When Pb7SeBr12 (R-3) is calculated with r2SCAN+rVV10, the G is 5 GPa and the Young's modulus is 14 GPa.
When Tl6TeO6 (R-3) is calculated with r2SCAN+U, the volume is 19.5 Å³/atom. When Tl6TeO6 (R-3) is measured, the volume is 19.02 Å³/atom (diffraction).
We ran r2SCAN, harmonic on tetragonal zircon BiVO4 (I4_1/amd) (element: Bi) and found that its square root of the one-axis MSD of bismuth atoms at 298 K calculated with the r²SCAN functional is 0.101 Å.
We ran Boltzmann equation in r2SCAN+U on Ca2Pd3O8 (C2/m) and found that its wave-like tunneling fraction of the lattice thermal conductivity at room temperature from the Boltzmann transport equation with r2SCAN+U is 1.11 %, its ratio of maximum to minimum directional lattice thermal conductivity at room temperature from the Boltzmann transport equation with r2SCAN+U is 1.91, its r2SCAN+U BTE phonon thermal conductivity κ_ph in the direction of poorest heat conduction at room temperature is 11.23 W m⁻¹ K⁻¹, its mode-averaged phonon linewidth normalized by frequency at room temperature in r2SCAN with a Hubbard U correction is 0.7 % and its r2SCAN+U direction-averaged lattice thermal conductivity κ_L at room temperature is 17.99 W m⁻¹ K⁻¹.